{"compound": "tetragonal MgHf₄Zn", "space_group": "P4/mmm", "method": "HSE", "DOS near EF (about ±0.4 eV) [states/eV per atom]": 0.530}
{"compound": "Sn3Se4", "space_group": "Pbam", "system": "on the lattice of Pb3Se4", "method": "GGA-PBEsol", "average nearest-neighbor distance [angstrom]": 2.738, "first-shell ⟨d⟩ at the Sn site [angstrom]": 3.001}
{"compound": "cubic MgYPdAu", "space_group": "F-43m", "method": "PET-OMAD-S (machine-learned potential)", "remark": "without LO-TO splitting", "highest phonon wavenumber at q = 0 (without LO–TO splitting) [1/cm]": 225}
{"compound": "tetragonal BaCaIn₂Al₂Te₈", "space_group": "P422", "method": "GGA-PBEsol", "average volume per atom [Å³/atom]": 34}
{"compound": "tetragonal MgZnO₂", "space_group": "P-4m2", "method": "DFT-LDA", "average volume per atom [Å³/atom]": 12}
{"compound": "tetragonal Ag₂SeI₄", "space_group": "I4/m", "method": "r²SCAN", "average volume per atom [Å³/atom]": 36}
{"compound": "SeOF2", "space_group": "Pca21", "system": "at 4 GPa", "method": "HSE06+D3(BJ)", "theoretical band gap Eg [eV]": 5.1}
{"compound": "CaCdOS", "space_group": "P63mc", "system": "on the lattice of CaCdOSe", "method": "MACE-MPA-0+D3(BJ) (machine-learned potential)", "lowest zone-center optical phonon frequency (negative if imaginary) [1/cm]": 48.44}
{"compound": "Cd3ZnO4", "space_group": "P-43m", "system": "-1% biaxial strain in the (110) plane", "method": "WC", "remark": "without LO-TO splitting", "highest phonon wavenumber at q = 0 (without LO–TO splitting) [1/cm]": 518}
{"compound": "KSeO2Br", "space_group": "P21/m", "method": "r²SCAN", "remark": "doubtful", "mh* (harmonic average over directions) [m₀]": 0.630}
{"compound": "hexagonal LaRuP", "space_group": "P6₃/mmc", "method": "r²SCAN", "D_calc [g/cm³]": 7.265, "average nearest-neighbor distance [angstrom]": 2.627, "lattice constant a [angstrom]": 4.058, "c lattice constant [angstrom]": 8.685, "mean distance d_avg of the 3 nearest atoms from the Ru site [angstrom]": 2.343}
{"compound": "rhombohedral Ta₂MoN₃", "space_group": "R32", "system": "ε_[0001] = +2%, uniaxial", "method": "r2SCAN+SOC", "average volume per atom [Å³/atom]": 11}
{"compound": "tetragonal NbPd₂Pt", "space_group": "P4/mmm", "method": "r²SCAN", "D_calc [g/cm³]": 13.45, "average nearest-neighbor distance [angstrom]": 2.768, "lattice constant a [angstrom]": 3.914, "c lattice constant [angstrom]": 4.036, "mean distance d_avg of the 12 nearest atoms from the Nb site [angstrom]": 2.797}
{"compound": "Pt8Cu", "space_group": "I4/mmm", "method": "DFT-LDA", "average volume per atom [Å³/atom]": 14}
{"compound": "ZnCd2C3N6", "space_group": "C2/m", "system": "+1% biaxial strain in the (010) plane", "method": "GGA-PBEsol", "remark": "without LO-TO splitting", "highest phonon wavenumber at q = 0 (without LO–TO splitting) [1/cm]": 2014}
{"compound": "rhombohedral MgCdZn₃O₅", "space_group": "R3m", "method": "GGA-PBEsol", "mh* (harmonic average over directions) [m₀]": 0.518, "isotropic shear modulus μ (Hill approximation) [GPa]": 32.29, "isotropic Young's modulus in the Voigt–Reuss–Hill (VRH) scheme [GPa]": 89.37, "C11 [GPa]": 182.5, "C12 [GPa]": 99.31}
{"compound": "tetragonal La₂AsSe", "space_group": "P4/mmm", "method": "GGA-PBEsol", "ρ(300 K) [μΩ·cm]": 19}
{"compound": "Sr2SeTe", "space_group": "P4/nmm", "method": "HSE", "theoretical minimum direct band gap [eV]": 2.529}
{"compound": "orthorhombic RhPt₃", "space_group": "Pmmm", "method": "r²SCAN", "E_f [eV atom⁻¹]": 0.0}
{"compound": "orthorhombic Sc₂HfSe₄", "space_group": "Cmmm", "method": "PET-OMat-S (machine-learned potential)", "average volume per atom [Å³/atom]": 23}
{"compound": "cubic Au₂Sb", "space_group": "Fm-3m", "method": "DFT-LDA", "average volume per atom [Å³/atom]": 22}
{"compound": "cubic RuPdSi₂", "space_group": "Fm-3m", "system": "constrained to the RuPdGa₂ lattice", "method": "GGA-PBEsol", "DOS near EF (about ±0.2 eV) [states/eV per atom]": 0.949, "mean carrier speed at the Fermi energy [10⁵ m/s]": 3.738, "Drude plasma energy ħω_p averaged over directions [eV]": 6.593, "direction-averaged ρλ [10⁻¹⁶ Ω m²]": 6.887}
{"compound": "trigonal GeBi₄Te₇", "space_group": "P-3m1", "method": "B3PW91", "theoretical band gap Eg [eV]": 1.4, "expt.": "band gap 0.22 eV (0 K, intrinsic conductivity against temperature)"}
{"compound": "Cd3HgZn2Se6", "space_group": "P3m1", "method": "GGA-PBEsol", "isotropic shear modulus μ (Hill approximation) [GPa]": 17.84, "isotropic Young's modulus in the Voigt–Reuss–Hill (VRH) scheme [GPa]": 48.27, "C11 [GPa]": 77.43, "C12 [GPa]": 43.80, "C13 [GPa]": 38.54}
{"compound": "monoclinic SeO₃", "space_group": "P2₁/c", "method": "optPBE-vdW", "average volume per atom [Å³/atom]": 15, "expt.": "SeO3 (P-421c): volume 15.32 Å³/atom (diffraction)"}
{"compound": "MoSi2-type Au2Al", "space_group": "I4/mmm", "system": "-0.5% biaxial strain in the (001) plane", "method": "MACE-MPA-0 (machine-learned potential)", "remark": "without LO-TO splitting", "highest phonon wavenumber at q = 0 (without LO–TO splitting) [1/cm]": 176}
{"compound": "trigonal Hf₃Pt₂SSe₉", "space_group": "P3m1", "system": "ε_[1-100] = -0.5%, uniaxial", "method": "rev-vdW-DF2", "theoretical band gap Eg [eV]": 0.2}
{"compound": "tetragonal LaRu₂SiAs", "space_group": "I4mm", "system": "+1% biaxial (001) strain at constant perpendicular cell length", "method": "GGA-PBEsol", "DOS near EF (about ±0.2 eV) [states/eV per atom]": 0.443, "strain energy [meV/atom]": 4.172, "average in-plane stress (tensile positive) [GPa]": 3.727}
{"compound": "Ti3In3Al2", "space_group": "P-62m", "method": "SevenNet-l3i5 (machine-learned potential)", "E_f [eV atom⁻¹]": -0.2}
{"compound": "tetragonal Mg₃InN₃", "space_group": "P4/mmm", "method": "SevenNet-0 (machine-learned potential)", "average volume per atom [Å³/atom]": 13}
{"compound": "trigonal InAl₃N₄", "space_group": "P3m1", "system": "+2.4% biaxial (0001) strain at constant perpendicular cell length", "method": "PET-MAD-S 1.6+D3(BJ) (machine-learned potential)", "strain energy [meV/atom]": 17.76, "average in-plane stress (tensile positive) [GPa]": 9.828}
{"compound": "tetragonal Sr₄AsBiO", "space_group": "I4mm", "method": "r²SCAN", "long-wavelength refractive index n∞ averaged over polarisation directions": 2.711}